First-principles data

Au2 Cu1 Fr1 Se2 (C2/m, no. 12), ε_[010] = -2%, uniaxial | r²SCAN+D3(BJ)-ATM+SOC | calculated band-gap energy: 1.3 eV
As2 Br1 I1 Sr4 (R-3m, no. 166) | SevenNet-0 (machine-learned potential) | volume: 35 Å3/atom
cubic manganese hexafluorozirconate (Fm-3m, no. 225), +1% biaxial strain in (001), no Poisson relaxation | PBEsol+U | largest atomic spin magnetic moment: 4.701 μB
Al1 In4 P4 Sb1 (Imm2, no. 44), ε_[010] = +0.75%, uniaxial | GFN1-xTB (tight binding) | volume: 26 Å3/atom
AgAlCOCl4 (P-1) | MACE-MPA-0+D3(BJ) (machine-learned potential) | shear modulus (VRH average): 3.48 GPa | E<sub>Hill</sub>: 8.78 GPa | max. Γ phonon freq. (computed cell): 2111 1/cm | Poisson's ratio (Voigt–Reuss–Hill average): 0.260
BaMgIn3 (I-4m2), +1% biaxial strain in the (001) plane | PBEsol | wavenumber of the lowest-lying optical phonon at the Brillouin zone centre (negative if imaginary): 42.91 1/cm
MgGeN<sub>2</sub> (magnesium germanium nitride) (I-42d, no. 122) | LDA | volume: 12 Å3/atom
Ir1 Ti1 (Cmmm, no. 65), (001) in-plane biaxial strain of +1.5% | PBEsol (remark: without LO-TO splitting) | highest Γ-point phonon frequency: 290 1/cm
Au1 Cu1 Ga2 O4 (P-6m2, no. 187) | r²SCAN | electron band mass: 0.46 m_e
Mg2 O7 Ta2 (Fd-3m, no. 227) | PBEsol | shear modulus (VRH average): 90.83 GPa | E<sub>Hill</sub>: 225.2 GPa | elastic stiffness constant C<sub>11</sub>: 275.1 GPa | elastic stiffness constant C<sub>12</sub>: 78.86 GPa | elastic stiffness constant C<sub>44</sub>: 86.29 GPa
Al3 As4 Ga2 In1 Sb2 (Cm, no. 8), ε_[100] = -3%, uniaxial | r²SCAN | E<sub>strain</sub>: 7.114 meV atom⁻¹ | uniaxial stress (tension positive): -2.924 GPa
SrMgNH (R3m) | PBEsol+D3(BJ) | electron band mass: 0.48 m_e
In4AsSb3 (Pmm2) | r²SCAN | wavenumber of the lowest-lying optical phonon at the Brillouin zone centre (negative if imaginary): 39.98 1/cm | lattice thermal conductivity at 300 K, averaged over x, y and z: 11.09 W/(m·K) | isotropic average of the lattice thermal conductivity tensor at 300 K in the absence of isotopic disorder: 11.12 W/(m·K)
spinel magnesium orthogermanate, ε_[001] = +2.4%, uniaxial | r²SCAN | calculated band-gap energy: 4.0 eV; vs experiment: Mg2GeO4 (spinel, Fd-3m): optical gap 5.1 eV (film, spectroscopic ellipsometry)
antiperovskite Sc<sub>3</sub>InN (Pm-3m, no. 221), under uniaxial strain of -3% in the [111] direction, other dimensions fixed | HSE06 | wavenumber of the lowest-lying optical phonon at the Brillouin zone centre (negative if imaginary): 158.5 1/cm
ordered MgSe<sub>0.5</sub>Te<sub>0.5</sub> (P4/mmm, no. 123) | r²SCAN (remark: without LO-TO splitting) | highest Γ-point phonon frequency: 241 1/cm
ordered Hf<sub>0.75</sub>Ti<sub>0.25</sub>Ir (Imm2, no. 44), (100) in-plane biaxial strain of -0.5% | SCAN | calculated band-gap energy: 0.0 eV
Co1 Mn1 (Pmma, no. 51), at a pressure of 2 GPa | r²SCAN | lattice parameter a: 3.883 Å | b lattice parameter: 2.407 Å | unit cell dimension c: 4.277 Å | mass density: 9.458 g cm⁻³ | mean nearest-neighbour distance: 2.388 Å | shortest center-to-vertex distance in the Mn coordination polyhedron: 2.386 Å
Li3TaS3Te (R3m) | r²SCAN (remark: doubtful) | electron band mass: 1.79 m_e
Mg4 S1 Se2 Te1 (R3m, no. 160) | PBEsol+D3(BJ) | electron band mass: 0.20 m_e
Fe1 Mn1 Ni3 Pt1 (P4mm, no. 99) | BEEF-vdW | magnetization M: 1.4 Bohr magnetons per atom
F6 Li1 Pt1 Rb1 (P312, no. 149) | HSE06 | formation enthalpy: -2.3 eV per atom
GaAsO<sub>4</sub> (gallium(III) arsenate) (C222<sub>1</sub>, no. 20) | r²SCAN-L | volume: 15 Å3/atom; vs experiment: GaAsO4 (P3121): volume 13.63 Å³/atom (293 K, diffraction)
Hf2TiMnAl3 (P6mm), +2% uniaxial strain along [11-20] | r²SCAN+rVV10 (remark: doubtful) | magnetization M: 0.3 Bohr magnetons per atom